Computed values

Within HSE, AlGa2InSe6 (C2/c) is found to have a calculated smallest valence-to-conduction band gap at the same k-point of 1.069 eV. Within PET-MAD-S 1.6 (machine-learned potential), IrRh2(001) (I4_1/amd) (11.4 Å film) is found to have a specific surface energy of 2.94 J/m^2. B12Np(001) (Fm-3m) (3.7 Å film) was studied in v2-sregTM, where its vacuum work function equals 5.97 eV. Within optB88-vdW, neutral antisite ruthenium on the phosphorus sublattice (9-fold site) in P4Ru6Y (P-6m2) (33-atom cell) (remark: doubtful: the average over energy may be far from the value at the Fermi level itself, and can even change the other way) is found to have a DOS within ~0.4 eV of EF of 0.435 states/eV per atom. Within r²SCAN, the neutral sulfur self-interstitial in InNb6S8 (P3) (30-atom cell, from the pure elements) is found to have a ΔEf of 0.52 eV. Within r²SCAN, IrMo(110) (P4/mmm) (5.8 Å film) is found to have a vacuum work function of 4.67 eV. Within PET-OMat-S (machine-learned potential), the neutral hydrogen interstitial in S3Sc2Y (P-3m1) (24-atom cell, from the pure elements) is found to have a ΔEf of 0.29 eV. Al2AsInP2 (P6_3mc) was studied in PET-OMat-S (machine-learned potential), where its volume equals 23.5 Å3/atom. Within HSE, AsIn2P (P4/mmm) (remark: doubtful: it includes the strain energy of another functional's geometry) is found to have a formation energy per atom of -0.04 eV atom⁻¹. Co8Ni2Pt (C2/m) was studied in r²SCAN, where its Ni–neighbour distance averaged over the 12 closest atoms equals 2.483 angstrom and its Pt–neighbour distance averaged over the 12 closest atoms equals 2.564 angstrom. Within r²SCAN, aluminum incorporated on the silicon sublattice (next to 2 Nb, 9 Si and 3 W) in Nb2Si6W (C222) (16.7% Al) is found to have a DOS within ~0.4 eV of EF of 0.305 states/eV per atom. Within r²SCAN+SOC, AsBa2GaP(100) (Pmmn) (8.6 Å film) (remark: doubtful: it includes the strain energy of another functional's geometry) is found to have a specific surface energy of 0.33 J/m^2. A neutral aluminum vacancy defect (site 1 of 8) in Al8As3P2Sb3 (Cm) (32-atom cell, from the pure elements) was studied in AM05 (remark: doubtful: it includes the strain energy of another functional's geometry), where its ΔEf equals 2.55 eV. Within HSE, the (100) surface of Pb3Sn2S3Se2 (I4mm) (8.4 Å film) is found to have a calculated smallest valence-to-conduction band gap at the same k-point of 1.464 eV. Arsenic incorporated on the sulfur sublattice in CoNa2S2 (Ibam) (1 in 12) was studied in HSE, where its DOS within ~0.4 eV of EF equals 0.033 states/eV per atom, its spin polarisation in the vicinity of the Fermi level equals 98.43 %, its net magnetic moment of the simulation cell (spin only) equals 17 μ_B and its largest atomic spin magnetic moment equals 2.441 μ_B. Within DFT-LDA, P substituting for N (site 4 of 4) in Hf2Ti5N7 (R-3m) (4.76% P) is found to have a DOS within ~0.4 eV of EF of 0.397 states/eV per atom. Within GGA-PBEsol, a (100)-oriented slab of BaCaZn (about 14 Å thick (on the ordered crystal's own axes), with Mg for the outermost Ca) is found to have a DOS within ~0.2 eV of EF of 1.002 states/eV per atom. A neutral Al vacancy in In3Al2As5 (C2/m) (30-atom cell, from the pure elements) was studied in BEEF-vdW (remark: doubtful: it includes the strain energy of another functional's geometry), where its ΔEf equals 1.60 eV. PbYb (P4/mmm) was studied in r²SCAN (remark: doubtful), where its volume equals 28.3 Å3/atom. In the lab, it shows a volume of 28.72 Å³/atom (diffraction). Within HSE, H4NiRb2(100) (I4/mmm) (8.8 Å film) is found to have a valence band maximum below the vacuum level of 4.44 eV. Co2Sc3Zr2(001) (C2/m) (7.4 Å film) was studied in r²SCAN, where its specific surface energy equals 1.52 J/m^2. Within PET-MAD-S 1.6+D3(BJ) (machine-learned potential), CdHg4S2Se4Zn (Cm) is found to have a B0 of 54 GPa. Hf substituting for La (8-fold site) in La4CuO7 (C2/m) (8.33% Hf) was studied in r²SCAN, where its DOS within ~0.4 eV of EF equals 0.095 states/eV per atom. PtTaZn2(110) (P4mm) (4.0 Å film) was studied in HSE03+SOC, where its vacuum work function equals 4.40 eV.